DFT results

| Compound | Space group | Case | Theory | Remark | Result | expt. |
|---|---|---|---|---|---|---|
| NaCrO2 | C2/m | - | evGW0@r²SCAN | - | computed band gap E_g 5.23 eV | - |
| FePt2Ni | P2/m | - | PBEsol+DMFT | - | largest lasting magnetic moment of any d shell in the paramagnetic regime 2.740 Bohr magnetons; largest instantaneous d-shell magnetic moment 2.903 Bohr magnetons | - |
| C6H2B2Cl2Se4 | P-1 | -3% biaxial strain in the (001) plane | PET-OMAD-S+D3(BJ) (machine-learned potential) | - | V/N 17.0 Å^3/atom | - |
| V2MoTe6 | P-6m2 | - | DFT-HSE06 | - | magnetic moment per atom 0.22 μB/atom | - |
| SrSc2S3O | Cmc21 | +0.75% biaxial strain in the (001) plane | DFT-HSE06 | - | cell length a 3.660 Å; length of lattice vector b 11.84 Å; c-axis lattice parameter 12.78 Å; mass density 3.474 g/cc; mean nearest-neighbor separation 2.403 Å; min. Sr–1NN distance 2.880 Å | - |
| Nb3VSe8 | P-6m2 | - | PBEsol+DMFT | - | largest lasting magnetic moment of any d shell in the paramagnetic regime 0.683 Bohr magnetons; largest instantaneous d-shell magnetic moment 1.908 Bohr magnetons; quasiparticle mass enhancement 1/Z 1.351 | - |
| ordered In0.5Al0.5Te | Cm | +3% uniaxial strain along [100] | DFT-HSE06 | - | computed band gap E_g 1.01 eV | - |
| TiPd2 | I4/mmm | +3% uniaxial strain along [100] | DFT-PBEsol | - | V/N 14.8 Å^3/atom | - |
| Sn2GeSe6 | R-3 | - | vdW-DF-C09 | - | formation energy from the elements -0.31 eV/atom | - |
| FeRh4AgGa2 | P4/mmm | - | DFT-PBEsol | - | magnetic moment per atom 0.56 μB/atom | - |
| HgZn2S2Se | R3m | - | PET-OMAD-S+D3(BJ) (machine-learned potential) | - | bulk elastic modulus 69 GPa | - |
| Na2CdBr4 | Cmmm | -0.75% uniaxial strain along [001] | DFT-HSE06 | - | cell length a 8.572 Å; length of lattice vector b 11.97 Å; c-axis lattice parameter 4.097 Å; mass density 3.777 g/cc; mean nearest-neighbor separation 2.851 Å; min. Cd–1NN distance 2.796 Å | - |
| Mg2PbSnSe4 | Pmm2 | - | MACE-MPA-0 (machine-learned potential) | - | formation energy from the elements -0.82 eV/atom | - |
| Mo2Ni | I4/mcm | - | SOGGA | - | V/N 13.6 Å^3/atom | - |
| BaFe2Si | P63/mmc | - | DFT-PBEsol | doubtful | mean nearest-neighbor separation 2.486 Å; c-axis lattice parameter 11.27 Å | - |
| Li3PSe4 | Pmn21 | -0.8% biaxial strain in the (010) plane | DFT-PBEsol | doubtful | CBM effective mass 0.62 mₑ | - |
| VFeAs2 | Pmc21 | spins parallel | DFT-HSE06 | - | density of states within about 0.4 eV of the Fermi energy 0.300 states/eV per atom; spin polarization ratio near the Fermi energy 0.36 %; highest spin moment of any atom 2.575 Bohr magnetons | - |
| Ni3AgSn3 | Cm | - | MACE-MPA-0 (machine-learned potential) | - | formation energy from the elements -0.10 eV/atom | - |
| ordered Hf0.75Zr0.25O2 | P-4m2 | -1% biaxial strain in the (001) plane | SevenNet-l3i5 (machine-learned potential) | - | V/N 11.2 Å^3/atom | - |
| Ti2Ru | P-3m1 | - | DFT-HSE06 | - | density of states within about 0.2 eV of the Fermi energy 0.409 states/eV per atom; spin polarization ratio near the Fermi energy 14.92 %; highest spin moment of any atom 1.447 Bohr magnetons | - |
| CaFeSb2 | P4/nmm | - | DFT (LDA) | doubtful | magnetocrystalline anisotropy per atom (positive favours an easy axis over an easy plane) -0.072 meV/atom | - |
| GdOH | R-3m | +3% biaxial strain in the (0001) plane, other dimensions held | DFT-PBEsol | - | mean nearest-neighbor separation 2.334 Å; min. O–1NN distance 2.308 Å; maximum first-shell bond length around oxygen 2.319 Å | - |
| MoOBrCl3 | P1 | - | r²SCAN0 | - | computed band gap E_g 2.56 eV | - |
| Sn2Pb7Si | Cm | - | N12 | - | density of states within about 0.2 eV of the Fermi energy 0.241 states/eV per atom | - |
| fluorite-type PbO2 | - | at 4.5 GPa | rSCAN | - | V/N 12.2 Å^3/atom | PbO2 (P42/mnm) at ambient pressure: volume = 13.87 Å³/atom (diffraction) |
| In3Al5PAs7 | Pm | - | DFT-PBEsol | - | photon energy at which the absorption coefficient reaches 10 μm⁻¹ 2.159 eV; optical reflectance for 589 nm light 37.48 %; refractive index at 589 nm 4.114; absorption index k at 589 nm 0.407; refractive index at 193 nm 1.069; absorption index k at 193 nm 2.501 | - |
| brookite (TiO2) | - | +1.5% biaxial strain in the (001) plane | DFT-r2SCAN | - | CBM effective mass 1.51 mₑ | unstrained TiO2 (anatase, I41/amd): electron mass = 1 m_e (smallest effective mass, slightly oxygen-deficient) |
| beta-cristobalite SiO2 | Fd-3m | +3% uniaxial strain along [111] | PBE0@PBE | - | computed band gap E_g 7.79 eV | unstrained SiO2 (quartz, P3121): band gap = 9.0 eV (approximate) |
| MgZn6Te7 | R3m | +0.75% biaxial strain in the (11-20) plane | PET-OMat-S (machine-learned potential) | - | elastic strain energy 0.776 meV/atom; mean in-plane stress (negative in compression) 0.551 GPa | - |
| rock-salt YN | Fm-3m | - | DFT-PBEsol | doubtful: the gap is so narrow that the bands may be crossed or inverted | computed band gap E_g 0.07 eV | band gap = 1.5 eV |
| bcc Ni | - | - | DFT-PBEsol | - | density of states within about 0.2 eV of the Fermi energy 1.797 states/eV per atom; average electron speed at the Fermi level 2.512 10⁵ m/s; spin polarization ratio near the Fermi energy -60.01 %; highest spin moment of any atom 0.540 Bohr magnetons | Ni (Fm-3m): ordered moment = 0.6 μB (for Ni, reduced to saturation at 0 K) |
| CsKCa2Sb2 | P4mm | on the lattice of CsKCa2Bi2 | TPSS | - | photon energy at which the absorption coefficient reaches 10 μm⁻¹ 2.076 eV; optical reflectance for 589 nm light 31.98 %; refractive index at 589 nm 3.521; absorption index k at 589 nm 0.515; refractive index at 193 nm 0.928; absorption index k at 193 nm 1.010 | - |